ZrNbMo<sub>2</sub> in No. 225 / GGA-PBE / mean Fermi speed 5.546 10⁵ m/s
AlCu in P4/mmm / GGA-PBE (remark: doubtful) / mean Fermi speed 9.076 10⁵ m/s
B2 MgPd, biaxially strained by +2% in the (001) plane / DFT-LDA (remark: doubtful) / mean Fermi speed 7.333 10⁵ m/s
RuIr in No. 187, lattice fixed to that of LiIr / SCAN (remark: doubtful) / mean Fermi speed 6.198 10⁵ m/s
hcp Zn in No. 194, under biaxial strain of +2.4% in the (0001) plane, other dimensions fixed / GGA-PBE / mean Fermi speed 13.31 10⁵ m/s / direction-averaged ω<sub>p</sub> 8.935 eV / basal-plane Drude plasma energy ħω_p 7.807 eV / c-axis Drude plasma frequency 10.84 eV / directionally averaged resistivity–mean free path product 9.516 10⁻¹⁶ Ω m² / product of resistivity and electron mean free path in the ab plane 11.57 10⁻¹⁶ Ω m²; vs experiment: unstrained Zn (P63/mmc): plasma energy = 10.01 eV, plasma energy = 10 eV
AgCu<sub>2</sub>Al in No. 187, lattice fixed to that of AgCu<sub>2</sub>Sn / r²SCAN (remark: doubtful) / mean Fermi speed 9.686 10⁵ m/s
NiCu in No. 141 / GGA-PBE / mean Fermi speed 2.084 10⁵ m/s
L11 PtCu, biaxially strained by +2% in the (0001) plane / GGA-PBE / mean Fermi speed 6.509 10⁵ m/s
hcp Cd in No. 194 / GGA-PBEsol / mean Fermi speed 13.39 10⁵ m/s
AuCu3-type YIn<sub>3</sub>, at 8 GPa / PW91 (remark: doubtful) / mean Fermi speed 6.684 10⁵ m/s
alpha′-Ag<sub>3</sub>In in No. 221, at 7.5 GPa / GGA-PBEsol / mean Fermi speed 12.77 10⁵ m/s / shear modulus (VRH average) 36.69 GPa / Hill Young's modulus E<sub>H</sub> 101.6 GPa / elastic stiffness c11 167.4 GPa / elastic stiffness c12 135.1 GPa / elastic stiffness c44 63.02 GPa; vs experiment: Ag3In (alloy, P63/mmc) at ambient pressure: Young's modulus = 82.3 GPa (303 K, nanoindentation)
CrB-type CaSi in No. 63, at 4 GPa / DFT-LDA (remark: doubtful) / mean Fermi speed 3.402 10⁵ m/s
Ag, at 4.5 GPa / GGA-PBEsol / mean Fermi speed 14.28 10⁵ m/s / direction-averaged ω<sub>p</sub> 9.347 eV / directionally averaged resistivity–mean free path product 8.172 10⁻¹⁶ Ω m²; vs experiment: Ag (Fm-3m) at ambient pressure: plasma energy = 9.1 eV (Drude, interband term separate)
CsCl-type CdAg / WC (remark: doubtful) / mean Fermi speed 14.61 10⁵ m/s
L12 Au<sub>3</sub>Ag / GGA-PBE / mean Fermi speed 9.577 10⁵ m/s
AuIn<sub>2</sub>Sn in No. 187, lattice fixed to that of AuAg<sub>2</sub>Sn / r²SCAN (remark: doubtful) / mean Fermi speed 11.34 10⁵ m/s